First-principles data

Compound; Space group; System; Functional; Remark; Calculated band gap E_g [eV]; measured
LiCl; -; (10-10) film, about 14 Å thick, with I for the outermost Cl; DFT-PBEsol; -; 3.38; -
3R-NbSe2; R3m; sheet, 4 layers; LDA (VWN); -; 0.00; bulk NbSe2 (P63/mmc): band gap = 0 eV (a metal, no gap)
Sb2Se2Te; R3m, no. 160; 2D sheet, number of layers: 1; DFT-PBE; -; 0.75; -
ordered Hf0.5Zr0.5O2; P2_1, no. 4; (001) face, 10.6 Å thick layer; DFT-PBE; -; 2.91; -
ordered BiBrCl0.5I1.5; -; 2D sheet; LAK; -; 3.20; -
InGaSbBi; R3m, no. 160; (11-20) face, 9.1 Å thick layer; DFT-PBEsol; -; 0.41; -
SnGe2O6; C2/c, no. 15; (001) face, 10.6 Å thick layer; hybrid DFT (HSE06); -; 2.85; -
hexagonal tungsten disilicide; -; -; PW91; doubtful: so small a gap may close between the k-points; 0.02; WSi2 (hexagonal, P6222): band gap = 0.4 eV (film, thermal gap from intrinsic region above 800 K, metastable phase, sheet resistivity vs temperature)
Al4GeO8; C2/m, no. 12; -; DFT (r2SCAN); -; 4.77; -
MgAg3; Imm2, no. 44; -; DFT-PBE; -; 0.00; -
ordered In0.6Al0.2Ga0.2As0.2Sb0.8; Cm, no. 8; -; DFT-PBE; -; 0.00; -
rutile-type ZrO2; P42/mnm; (100) surface, 9.8 Å film; HSE06@PBE; -; 5.88; bulk ZrO2 (monoclinic, P21/c): band gap = 5.83 eV (direct)
zinc-blende GaN; F-43m; (110) surface, 9.6 Å film; BLYP; -; 1.27; bulk GaN (zincblende, F-43m): band gap = 3.3 eV (0 K, direct)
2H-zinc selenide; -; (10-10) face, 14.0 Å thick layer; DFT (r2SCAN); -; 2.16; bulk ZnSe (wurtzite, P63mc): band gap = 2.8 eV (300 K, direct)
GeSi5; Imm2, no. 44; -; DFT-PBE; -; 0.55; -
Al2AsSb; Cm; (010) surface, 5.3 Å film; DFT (LDA); -; 0.00; -
SnO2 (tin dioxide); P3_121, no. 152; -; DFT-PBEsol; -; 1.75; SnO2 (phase not stated): band gap = 3.5 eV (approximate value, undoped n-type)
LiCa2Ag3; P-3m1, no. 164; -; DFT (LDA); -; 0.00; -
HfZr2Sn3N8; C2/m, no. 12; -; PBEsol0; -; 1.82; -
In8AlGaP2As8; Pm; -; vdW-DF-cx; -; 0.00; -
BaAgAs; P6_3/mmc, no. 194; (11-20) face, 6.8 Å thick layer; hybrid DFT (HSE06); -; 0.51; -
AuInSn2; -; (110)-oriented slab, slab thickness of about 7 Å, indexed in the ordered cell, In atoms nearest the surface replaced with Pd; DFT-PBE; -; 0.00; -
rocksalt barium sulfide; -; (110) face, 13.7 Å thick layer; hybrid DFT (HSE06); -; 2.80; bulk BaS (NaCl type, Fm-3m): band gap = 3.81 eV (single crystal, 2 K, indirect, X conduction band to Gamma valence band)
BPS4 (boron thiophosphate); I-4, no. 82; (100) face, 10.6 Å thick layer; DFT-PBEsol; -; 2.24; bulk BPS4 (alloy, Ibam): band gap = 3.3 eV (UV-vis-NIR spectroscopy)